Cu3AsS4 in I-42m, at 4.5 GPa | r2SCAN (remark: doubtful: the gap is so narrow that the bands may be crossed or inverted) | calculated min. direct gap: 0.317 eV; vs experiment: Cu3AsS4 (I-42m) at ambient pressure: band gap 1.2 eV
bcc Fe in Im-3m | SevenNet-l3i5 (machine-learned potential) | bulk modulus B0: 103 GPa; vs experiment: bulk modulus 169.8 GPa (293 K, soft)